First-principles data

HSE06 run on W2Ru2CuNi3 (Fmmm) finished: volume = 12.6 Å³/atom
PBEsol run on Sc3As2 (Pnma) finished: volume = 19.8 Å³/atom [observed: volume 20.49 Å³/atom (diffraction)]